Simulation summary

Formula; Symmetry; System; Method; Remark; Result; measured
triclinic K2LiInBr2Cl4; P1, no. 1; -; DFT (r2SCAN); -; formation energy -1.80 eV per atom; -
trigonal HfCrSi2C4; P3m1, no. 156; -; DFT (r2SCAN); -; lowest optical phonon at the zone centre (negative if imaginary) 56.87 cm⁻¹; -
orthorhombic AgTlTe; Cmcm, no. 63; -; DFT (r2SCAN); -; "density 8.462 g/cm³; mean distance to the nearest neighbour 3.092 Å; lattice constant a 4.629 Å; lattice constant b 15.68 Å; lattice constant c 4.755 Å; shortest distance from Ag to another atom 2.922 Å"; -
monoclinic TiWGeSi3; C2, no. 5; -; DFT (LDA); -; density of states within about 0.2 eV of the Fermi level 0.358 states/eV per atom; -
rhombohedral cesium hexabromotungstate(V); R-3m, no. 166; (0001) biaxial strain, ε = +1.5%; SevenNet-l3i5 (machine-learned potential); without LO-TO splitting; highest zone-center phonon 210 cm⁻¹; -
monoclinic Cs2Al2P2S; C2/m, no. 12; -; DFT-PBEsol; -; "hole mass (harmonic mean over directions) 0.612 m_e; shear modulus (Hill average) 20.29 GPa; Young's modulus (Hill average) 49.91 GPa; Poisson's ratio (Hill average) 0.230; longitudinal speed of sound in a polycrystal 3.999 km/s"; -
tetragonal HfZr2Cu; P4/mmm, no. 123; (001) biaxial strain, ε = +1.6%; hybrid DFT (HSE06); without LO-TO splitting; highest zone-center phonon 168 cm⁻¹; -
tetragonal Al5P2As3; I-4m2, no. 119; -; DFT (LDA); -; volume 21.4 Å³ per atom; -
tetragonal Cd2GeSiAs4; I-4, no. 82; pressurized to 1.5 GPa; DFT-PBEsol; -; volume 23.8 Å³ per atom; -
rhombohedral nickel oxide; R-3m, no. 166; -2.25% [11-20] uniaxial strain; LDA+U; -; computed band gap 3.17 eV; unstrained NiO (R-3m): band gap 4.0 eV (powder, O K-edge x-ray emission and absorption)
orthorhombic W2IrNi; Pmm2, no. 25; +3% [100] uniaxial strain, lateral dimensions fixed; DFT (r2SCAN); -; computed band gap 0.00 eV; -
tetragonal HfNbO4; I-4m2, no. 119; pressurized to 16 GPa; SCAN; -; volume 12.1 Å³ per atom; -
Ti2TaZrN4; I4/mmm; -; DFT-PBEsol; -; volume 10.3 Å³ per atom; -
hexagonal RbY2CsS4; P-6m2, no. 187; -; BEEF-vdW; -; formation energy -1.96 eV per atom; -
CdSb2; I4122; -1.5% biaxial strain in the (110) plane; DFT (r2SCAN); -; lowest optical phonon at the zone centre (negative if imaginary) 36.36 cm⁻¹; -
monoclinic Na2YBiTe4; P2/m, no. 10; -; DFT (r2SCAN); -; static dielectric constant 24.5; -
trigonal MgCdHg4Te6; P3m1, no. 156; (0001) biaxial strain, ε = +1%; DFT (r2SCAN); without LO-TO splitting; highest zone-center phonon 252 cm⁻¹; -
Rb6OTe2; P-3m1; -; DFT-PBEsol; doubtful; hole mass (harmonic mean over directions) 1.235 m_e; -
tetragonal In8NP7; P-4m2, no. 115; -; DFT (r2SCAN); -; electron effective mass 0.04 electron masses; -
Cu3SbS4; P-43m; -; DFT (r2SCAN); without LO-TO splitting; highest zone-center phonon 304 cm⁻¹; Cu3SbS4 (I-42m): highest zone-centre phonon 344 cm⁻¹ (film, Raman)
Ag2CdSiS4; Pmn21; -; DFT (r2SCAN); -; computed smallest direct gap 1.518 eV; band gap 2.56 eV (powder, diffuse reflectance)
orthorhombic ZrMo2Si6; C222, no. 21; -; DFT (r2SCAN); -; volume 14.3 Å³ per atom; -
tetragonal MgSc2SnN4; I-42m, no. 121; -; hybrid DFT (HSE06); -; "computed smallest direct gap 3.741 eV; hole mass (harmonic mean over directions) 1.543 m_e; shear modulus (Hill average) 53.14 GPa; Young's modulus (Hill average) 141.6 GPa; elastic constant C11 177.0 GPa; elastic constant C12 122.1 GPa"; -
tetragonal TiNbAgAl5; P4/mmm, no. 123; -; HISS; -; density of states within about 0.2 eV of the Fermi level 0.474 states/eV per atom; -